DFT results

revPBE predicts that monoclinic NaVSi₂O₆ in C2/c has an elastic constant C33 of 245 GPa, an elastic constant C44 of 59.6 GPa and an elastic constant C66 of 83.2 GPa.
r2SCAN+rVV10 gives h-lutetium manganite in P6₃cm an elastic constant C33 of 372 GPa, an elastic constant C44 of 105 GPa and an elastic constant C66 of 56.7 GPa.
DFT-PBE gives orthorhombic CuFe₂S₃ an elastic constant C33 of 95.7 GPa, an elastic constant C44 of 25.1 GPa and an elastic constant C66 of 17.5 GPa.
Experimentally, CoSi (P213) has a C44 of 118.5 GPa (single crystal, 6.5 K, sound velocities). RPBE predicts that B20 cobalt monosilicide has an elastic constant C33 of 348 GPa, an elastic constant C44 of 116 GPa and an elastic constant C66 of 116 GPa.
PBE+U gives skutterudite cobalt triphosphide an elastic constant C33 of 306 GPa, an elastic constant C44 of 110 GPa and an elastic constant C66 of 110 GPa.
When PbF2 (Fm-3m) is measured, the C44 is 24.54 GPa (fluorite, single crystal). vdW-DF3-opt2 predicts that cubic lead difluoride in Fm3̄m has an elastic constant C33 of 108 GPa, an elastic constant C44 of 21.4 GPa and an elastic constant C66 of 21.4 GPa.
As measured, KBr (Fm-3m) has a C44 of 5.07 GPa (NaCl structure, single crystal, 298 K, adiabatic, ultrasonic). DFT-PBEsol predicts that rock-salt potassium bromide in Fm3̄m has an elastic constant C33 of 36.7 GPa, an elastic constant C44 of 5.0 GPa and an elastic constant C66 of 5.0 GPa.
Experiment gives Dy (P63/mmc) a C33 of 78.71 GPa (α, hcp, single crystal, 298 K, adiabatic), a C44 of 24.3 GPa (single crystal) and a C66 of 26.4 GPa (hexagonal, single crystal, 4.2 K). r2SCAN+D3 gives hcp dysprosium an elastic constant C33 of 88.8 GPa, an elastic constant C44 of 28.0 GPa and an elastic constant C66 of 28.6 GPa.
r2SCAN0 gives jadarite NaLiHSiB₃O₈ an elastic constant C33 of 135 GPa, an elastic constant C44 of 34.8 GPa and an elastic constant C66 of 30.8 GPa.
HSEsol predicts that cubic perovskite thallium manganese trichloride has an elastic constant C33 of 71.3 GPa, an elastic constant C44 of 17.1 GPa and an elastic constant C66 of 17.1 GPa.
When KMgF3 (Pm-3m) is measured, the C44 is 49.83 GPa. r2SCAN+rVV10 gives perovskite potassium magnesium trifluoride an elastic constant C33 of 157 GPa, an elastic constant C44 of 51.6 GPa and an elastic constant C66 of 51.6 GPa.
DFT-HSE06 predicts that TbB4 in P4/mbm has an elastic constant C33 of 461 GPa, an elastic constant C44 of 119 GPa and an elastic constant C66 of 142 GPa.
Measurements on Mg(OH)2 (P-3m1) find a C33 of 46.3 GPa (brucite, trigonal, single crystal, 300 K, Brillouin scattering) and a C44 of 21.7 GPa (brucite, trigonal, single crystal, 300 K, Brillouin scattering). PBE+D3 gives brucite magnesium dihydroxide an elastic constant C33 of 74.4 GPa, an elastic constant C44 of 28.8 GPa and an elastic constant C66 of 58.8 GPa.
Experiment gives TmTe (Fm-3m) a C44 of 18.6 GPa. HSEsol gives rock-salt thulium(II) telluride in Fm3̄m (4f in valence) an elastic constant C33 of 104 GPa, an elastic constant C44 of 20.2 GPa and an elastic constant C66 of 20.2 GPa.
revPBE+D3 predicts that scheelite-type zirconium orthogermanate has an elastic constant C33 of 295 GPa, an elastic constant C44 of 69.3 GPa and an elastic constant C66 of 89.5 GPa.
rev-vdW-DF2 predicts that cubic lutetium(III) oxide has an elastic constant C33 of 241 GPa, an elastic constant C44 of 79.3 GPa and an elastic constant C66 of 79.3 GPa.